DFT results

TiNb3CrN5 [Imm2] by HSE => largest spin moment on one atom 2.920 μB
CoRh7 [Fm-3m, #225] by HSE (remark: not the ground state) => energy of formation -0.1 eV per atom
Mn2B [I4/mcm], at 2 GPa by GGA-PBEsol => volume 8 Å³ per atom [experiment: Mn2B (I4/mcm) at ambient pressure: volume 9.29 Å³/atom (diffraction)]
AuCl6Cs2H [I4/mmm, #139] by HSE12 => calculated smallest direct gap 3.275 eV